ordered Ta0.5Nb1.5O5 (space group P1), neutral vacancy on the oxygen sublattice (site 9 of 10), 28-atom supercell | r²SCAN | computed largest energy gap near the Fermi level 1.620 eV | computed energy separation between the highest filled and lowest empty states 0.669 eV
RuPdPtO6 (space group P312) | r2SCAN+rVV10 | atomic volume 11.4 A^3/atom
NaCN4H3O (space group Pmma), sheet, 2 monolayers | r2SCAN+D3(BJ) (remark: doubtful) | me* 4.21 m_0
L10 NiFe (space group P4/mmm) | GGA-PBEsol | density of states within about 0.4 eV of the Fermi energy 0.839 states/eV per atom | spin polarization around the Fermi energy -20.22 % | largest single-site spin moment (m_max) 2.572 μ_B; vs expt.: NiFe (alloy, Fm-3m): ordered moment 2.6 μB (for Fe, neutron diffuse scattering)
Sc4IrCo2 (space group R-3m) | r²SCAN | a-axis lattice constant 4.423 Å | c 21.48 Å | volumetric mass density 6.708 g/cc | mean NN distance 2.680 Å | shortest interatomic distance 2.654 Å
ordered ScTe0.5Se0.5 (space group R-3m), (11-20)-oriented surface, film thickness 13.8 Å | HISS (remark: doubtful: it includes the strain energy of another functional's geometry) | surface energy γ 0.75 J/m^2
Rh2WO6 (space group P4_2/mnm), (001)-oriented surface, film thickness 18.0 Å | HSE06 (remark: doubtful: this k-mesh is coarse for a metal) | ionization energy 4.38 eV
Zr2ZnN (space group R-3m), Ti substituting for Zr, 1 in 14 | r²SCAN | density of states within about 0.4 eV of the Fermi energy 0.441 states/eV per atom
Y2Co3Ge (space group P63/mmc), (10-10) surface, 13.4 Å film | HSE12s | magnetic moment per atom 0.77 μ_B/atom
ordered Hf0.8Zr0.2S0.4Se1.6 (space group P3m1), tantalum on the hafnium site (site 4 of 4), 1 out of 12 | mTASK (remark: doubtful) | total spin magnetic moment of the cell 0.968 μ_B | largest single-site spin moment (m_max) 0.599 μ_B
Sc2BiSbTe6 (space group Cm), sheet, 2 monolayers | rev-vdW-DF2 (remark: doubtful) | ionization energy 5.31 eV
LaAgOSe (space group P4/nmm) | LDA | me* 0.22 m_0
Ga4Al4N7P (space group Pm), germanium on the aluminum site (site 1 of 4), 1 out of 8 | r2SCAN+SOC (remark: doubtful: it includes the strain energy of another functional's geometry) | substitutional energy 3.65 eV
TaNi6Ga (space group P-6m2) | GGA-PBEsol | density of states within about 0.4 eV of the Fermi energy 0.608 states/eV per atom
ordered Mg0.25Cd0.25Zn0.5O (space group Cmmm), neutral vacancy on the cadmium sublattice, 32-atom supercell | r2SCAN+D4 | total spin magnetic moment of the cell 1.967 μ_B | largest single-site spin moment (m_max) 0.157 μ_B
Mg2V2O7 (space group P-1), arsenic on the oxygen site (site 2 of 7), As doping level: 3.57% | LAK | total spin magnetic moment of the cell 3 μ_B | largest single-site spin moment (m_max) 1.000 μ_B